Calculated properties

AgNiPdSn [Amm2] by GGA-PBEsol => volume 15.5 Å³/atom
Sn3TiS7Se [#156], -2.4% uniaxial strain along [1-100] by PBE+D3(BJ) => mean transverse strain 0.604 %
MoW3Ta2N6 [#156], +1% biaxial strain in the (11-20) plane by GGA-PBE => strain normal to the (11-20) plane -1.373 %
SnCd3S2Te2 [#123] by PET-OMat-S (machine-learned potential) => shear modulus (Hill average) 21.89 GPa, Young's modulus (Hill average) 57.32 GPa, elastic constant C11 87.71 GPa, elastic constant C12 39.17 GPa, elastic constant C13 33.13 GPa, elastic constant C33 69.19 GPa
Zr3Se2S4 [#2] by PBE+D3(BJ) => hole mass (harmonic mean over directions) 0.505 m_e
MgCd2Te3 [I-4m2] by GGA-PBE (remark: without LO-TO splitting) => top optical phonon 252 cm-1
ScLa3 [#44], -2.4% uniaxial strain along [010] by r²SCAN => volume 34.0 Å³/atom
Ga2NP [#156] by r²SCAN => volume 15.6 Å³/atom
Sc3CoB2C2 [Imm2], +0.5% biaxial strain in the (010) plane by GGA-PBEsol => lattice constant a 3.496 Å, lattice constant b 4.393 Å, lattice constant c 12.19 Å, density 4.247 g/cm³, mean distance to the nearest neighbour 1.915 Å, shortest distance from Co to its first shell of neighbours 2.056 Å
AlGa2YN4 [#6] by GGA-PBE => hole mass (harmonic mean over directions) 1.732 m_e
L12 PdCu3 [Pm-3m] by LDA => volume 11.8 Å³/atom; vs observed: volume 12.56 Å³/atom (diffraction)
PdNiSi [#216], on the lattice of PtPdSi by GGA-PBE => calculated band gap 0.00 eV
AuK2As [#63] by HSE06@PBE => calculated band gap 1.53 eV
AlGaN2 [#156], at 20 GPa by HSE06@PBE => calculated band gap 5.11 eV
Sn2GeSiO8 [#47] by r²SCAN => calculated band gap 2.07 eV
Ba2Ag2PBi [P-6m2] by GGA-PBEsol => energy of formation -0.67 eV/atom